DFT results

W substituting for In in InN [F-43m] (1 in 27) was studied in r2SCAN, where its length of lattice vector a equals 5.009 Å, its average distance from the impurity site to the 4 nearest atoms equals 1.894 Å and its ΔV_atom/V_atom equals 0.615 %.
Within r2SCAN, Ru replacing Zn in chalcopyrite ZnSiP2 [#122] (dopant: Ru, 6.25%) is found to have a length of lattice vector a of 5.385 Å, a c lattice constant of 10.42 Å, an average distance from the impurity site to the 4 nearest atoms of 2.298 Å and a ΔV_atom/V_atom of -0.156 %.
Within r2SCAN, Al replacing Co (site 1 of 2) in tetragonal Co3NiSi8 [#123] (1/12 substitution) is found to have a length of lattice vector a of 3.786 Å, a c lattice constant of 10.73 Å, an average distance from the impurity site to the 8 nearest atoms of 2.487 Å and a ΔV_atom/V_atom of 1.910 %.
Within r2SCAN, Sc replacing Zn in LN-type ZnSnO3 (1/8 substitution) is found to have a length of lattice vector a of 5.314 Å, a c lattice constant of 14.15 Å, an average distance from the impurity site to the 3 nearest atoms of 2.045 Å and a ΔV_atom/V_atom of 2.098 %.
Cu7Ge [Immm] was studied in r2SCAN, where its length of lattice vector a equals 5.117 Å, its length of lattice vector b equals 5.115 Å, its c lattice constant equals 7.254 Å, its crystal density equals 9.051 g/cm^3, its average nearest-neighbor distance equals 2.558 Å and its average distance between Ge and its 12 nearest neighbours equals 2.560 Å.
Within r2SCAN, Te substituting for Sb (site 1 of 2) in Al5As3Sb2 [Cm] (1 in 6) is found to have a length of lattice vector a of 13.73 Å, a length of lattice vector b of 4.166 Å, a c lattice constant of 10.18 Å, an average distance from the impurity site to the 4 nearest atoms of 2.727 Å and a ΔV_atom/V_atom of -0.275 %.
Within PBEsol, hexagonal Y2FeCo3 [#194] is found to have a length of lattice vector a of 5.092 Å, a c lattice constant of 7.946 Å, a crystal density of 7.639 g/cm^3, an average nearest-neighbor distance of 2.607 Å and a minimum nearest-neighbour distance of 2.468 Å.
Within r2SCAN, Pb replacing Nb (5-fold site) in tetragonal BaNb4O6 [#123] (dopant: Pb, 25%) is found to have a length of lattice vector a of 4.311 Å, a c lattice constant of 8.356 Å, an average distance from the impurity site to the 5 nearest atoms of 2.168 Å and a ΔV_atom/V_atom of 7.547 %.
orthorhombic RhPtAl2 [#65] was studied in r2SCAN, where its length of lattice vector a equals 5.747 Å, its length of lattice vector b equals 6.580 Å and its c lattice constant equals 2.921 Å.
Within r2SCAN, Bi substituting for Nb (site 5 of 5) in Nb5CrCN5 [Pm] (1 in 10) (remark: not the ground state) is found to have a length of lattice vector a of 4.439 Å, a length of lattice vector b of 4.442 Å, a c lattice constant of 7.125 Å, an average distance from the impurity site to the 6 nearest atoms of 2.367 Å and a ΔV_atom/V_atom of 4.619 %.
Within r2SCAN, NbAu6Zn [P4/mmm] is found to have a length of lattice vector a of 4.133 Å, a c lattice constant of 8.082 Å, a crystal density of 16.11 g/cm^3, an average nearest-neighbor distance of 2.888 Å and an average distance between Zn and its 12 nearest neighbours of 2.898 Å.
monoclinic NaAuS2O8 [#14] was studied in r2SCAN, where its length of lattice vector a equals 4.712 Å, its length of lattice vector b equals 8.400 Å and its c lattice constant equals 9.158 Å. Experiment gives it a = 4.691, b = 8.459 Å (single crystal, single-crystal structure determination in P21/n, on the paper's own axes).
F replacing B (site 2 of 6) in monoclinic Na3B20 [#10] (1/40 substitution) was studied in r2SCAN, where its length of lattice vector a equals 5.670 Å, its length of lattice vector b equals 4.227 Å, its c lattice constant equals 9.754 Å, its average distance from the impurity site to the 5 nearest atoms equals 2.242 Å and its ΔV_atom/V_atom equals 2.453 %.
Nb5W3 [P4/mmm] was studied in r2SCAN, where its length of lattice vector a equals 3.239 Å and its c lattice constant equals 13.04 Å.
Na replacing Ta in trigonal Ta2N [#162] (1/18 substitution) was studied in r2SCAN, where its length of lattice vector a equals 5.295 Å, its c lattice constant equals 4.926 Å, its average distance from the impurity site to the 3 nearest atoms equals 2.247 Å and its ΔV_atom/V_atom equals 0.349 %.
Nb replacing W in tetragonal CaWO4 [#141] (1/6 substitution) was studied in HSE06, where its length of lattice vector a equals 7.402 Å, its c lattice constant equals 6.707 Å, its average distance from the impurity site to the 4 nearest atoms equals 1.835 Å and its ΔV_atom/V_atom equals 0.769 %.